PBE+D3(BJ) gives substitutional C on the N site (C_N) (next to 1 Ge and 2 Si) in GeN8Si5 (I-4, no. 82) (1 in 16) (remark: doubtful: it includes the strain energy of another functional's geometry) an energy of substitution of 2.85 eV. MACE-MPA-0 (machine-learned potential) gives CdCu2Sn (P-6m2, no. 187) (remark: without LO-TO splitting) a highest optical phonon frequency at Γ of 208 cm⁻¹. vdW-DF-C09 predicts that substitutional Ga on the Si site (Ga_Si) in GeO6Si2 (C2, no. 5) (1 in 8) has a net spin magnetization integrated over the cell of 1 μ_B and a largest atomic spin magnetic moment of 0.174 μ_B. SevenNet-0 (machine-learned potential) predicts that neutral antisite Te on the S sublattice (Te_S) in Ga2S2Te (I4_1md, no. 109) (30-atom cell, from the pure elements) has an E_f of 0.57 eV. r2SCAN+D3(BJ) predicts that Au3KRb2Sb2 (R-3m, no. 166) has a volume per atom of 31.9 A^3/atom. PW91 predicts that neutral interstitial C (C_i) in C3GeSn4 (R3m, no. 160) (32-atom cell, from the pure elements) (remark: doubtful: it includes the strain energy of another functional's geometry) has an E_f of 2.02 eV. rev-vdW-DF2 gives a neutral N interstitial in W (Im-3m) (32-atom cell) an electronic density of states near the Fermi level (within about 0.4 eV) of 0.537 states/eV per atom. PET-MAD-S 1.6 (machine-learned potential) predicts that Ge4MoSi4Ti2W (C2, no. 5) has an E_form of -0.28 eV per atom. r2SCAN predicts that Al4CuPt(100) surface (I422, no. 97) (12.3 Å film) has an electronic density of states near the Fermi level (within about 0.2 eV) of 0.388 states/eV per atom. r2SCAN predicts that In6PSb5(10-10) surface (P-3m1, no. 164) (3.7 Å film) (remark: doubtful: it includes the strain energy of another functional's geometry) has an E_surf of 0.44 J/m2. MACE-MPA-0+D3(BJ) (machine-learned potential) gives a sheet of W2S3Se (Pm) (1 layer) an E_form of -0.76 eV per atom. r2SCAN+rVV10 gives a sheet of PtSe2Te2Zr (Pm, no. 6) (2 layers) (remark: doubtful) an electron affinity χ of 5.03 eV. LDA gives MoN2W(11-20) surface (P3m1, no. 156) (4.3 Å film) an E_vac − EF of 3.91 eV. vdW-DF-cx gives Al3N4Y (Cmmm, no. 65) a volume per atom of 10.1 A^3/atom. RPBE gives Ta2O5 (Pmmn) a calculated smallest valence-to-conduction band gap at the same k-point of 2.582 eV. Measurements on Ta2O5 (Amm2) find a band gap of 4.0 eV (powder, diffuse reflectance). PBEsol gives the (0001) surface of Ti (P6/mmm) (9.3 Å film) an E_surf of 2.06 J/m2. In the lab, Ti (phase not stated) shows a mean surface energy of 1.69 J/m² (solid-vapor, at the melting point). rev-vdW-DF2 gives the (001) surface of rock-salt TiN (Fm-3m) (6.4 Å film) an electronic density of states near the Fermi level (within about 0.2 eV) of 0.413 states/eV per atom. rSCAN gives a neutral O monovacancy (V_O) in alpha-tellurium(IV) oxide (P4_12_12, no. 92) (24-atom cell, O-rich) (remark: doubtful: it includes the strain energy of another functional's geometry) an E_f of 2.82 eV. PET-OMat-S (machine-learned potential) predicts that Al2NiPt (Pmn2_1, no. 31) has a volume per atom of 14.0 A^3/atom. LDA predicts that a neutral Te monovacancy (V_Te) (next to 3 In) in InSbSeTe2 (R3m, no. 160) (35-atom cell) has a calculated highest occupied to lowest unoccupied eigenvalue gap of 0.000 eV. PBEsol gives the (001) surface of Ca2VN3 (C2/c) (11.5 Å film) an ionisation energy of 4.52 eV. PBE gives Al2N7Sc5 (C2/m, no. 12) a calculated largest gap near EF of 0.387 eV and a calculated highest occupied to lowest unoccupied eigenvalue gap of 0.387 eV. revPBE predicts that AlAs3In2(11-20) surface (P3m1, no. 156) (4.3 Å film) has an electron affinity χ of 3.47 eV. PBEsol gives Pd2Pt3(10-11) surface (R-3m, no. 166) (7.1 Å film) an E_surf of 2.13 J/m2. LDA predicts that Ca2O5Sr3 (C2/m, no. 12) (remark: without LO-TO splitting) has a highest optical phonon frequency at Γ of 469 cm⁻¹. PBEsol predicts that Ga2Al2As3Sb (R3m) has a unit-cell parameter a of 4.091 Å and a unit-cell parameter c of 40.15 Å. PET-MAD-S 1.6 (machine-learned potential) gives a neutral Cu monovacancy (V_Cu) in C2Cu2MgZr (P4/mmm, no. 123) (24-atom cell, from the pure elements) an E_f of 1.96 eV. PBE predicts that MnP-type chromium(III) phosphide (remark: doubtful: it includes the strain energy of another functional's geometry) has an E_form of -0.55 eV per atom. In experiments on it, the formation enthalpy is -106.7 kJ/mol (298 K, relative to red phosphorus). PBEsol gives AuCuF6Mg2 (Fm-3m, no. 225) a calculated band-gap energy of 0.00 eV. PBE predicts that Sn substituting for Ga (next to 1 As and 3 Sb) in Ga3AsSb2 (P3m1) (1 in 12) has an energy of substitution of 0.84 eV. PBEsol gives AlGeNa3Se(010) surface (Ima2, no. 46) (6.9 Å film) an E_surf of 0.27 J/m2. PBE+D3(BJ) gives HfS2Se2Sn (Cm, no. 8) a volume per atom of 23.8 A^3/atom.